Q: What does PBE give for spinel ZnIn2O4 (Fd-3m) (-2.4% uniaxial strain along [001])?
A: The calculated band gap is 1.17 eV.

Task: estimate the HSE06 result for NaBiHf2O6 (P4mm).
Answer: calculated band gap 4.16 eV

Task: estimate the r2SCAN+D3(BJ) result for HfSSe (R3m) (uniaxially strained by +2.4% along [1-100]).
Answer: calculated band gap 0.43 eV

Q: What does HSE06 give for ordered MoS1.5Te0.5 (P3m1) (uniaxially strained by -1% along [11-20])?
A: The calculated band gap is 0.64 eV.

Task: estimate the HSE06 result for CuAu-ordered AlGaAs2 (P-4m2) (+0.5% uniaxial strain along [100]).
Answer: calculated band gap 1.91 eV

Q: What does PBE give for Nb2Se3Te (P3m1) (+2% biaxial strain in the (0001) plane)?
A: The calculated band gap is 0.00 eV.

Q: What does r2SCAN give for Ca3GeS (Pnma)?
A: The calculated band gap is 0.93 eV.

Task: estimate the r2SCAN result for Ta3Te5Se (Cm) (on the lattice of Ir3Te5Se).
Answer: calculated band gap 0.00 eV

Q: What does HSEsol give for BaSrZr2O6 (R3m)?
A: The calculated band gap is 4.79 eV.

Task: estimate the r2SCAN+D4 result for In2Ga2SSe3 (P3m1).
Answer: calculated band gap 0.83 eV

Task: estimate the HSE06@PBE result for rutile SnO2 (P42/mnm) (biaxially strained by -1.2% in the (110) plane).
Answer: calculated band gap 2.60 eV
As measured, unstrained SnO2 (P42/mnm) has a band gap of 3.54 eV.

Q: What does mBJ give for LuInScAlO6 (R3)?
A: The calculated band gap is 5.36 eV.

Task: estimate the LAK result for Ca2GeO4 (P21/c).
Answer: calculated band gap 4.70 eV

Q: What does PBE give for YB2C2 (P4/mbm)?
A: The calculated band gap is 0.00 eV.
In experiments on it, the band gap is 0 eV (a metal, no gap).

Task: estimate the PBE result for ordered SiS0.25Se1.75 (C2).
Answer: calculated band gap 2.45 eV

Q: What does HSE06@PBE give for Ba2AlTaO6 (P4/mmm) (+5.4% shear strain between [100] and [001])?
A: The calculated band gap is 2.79 eV.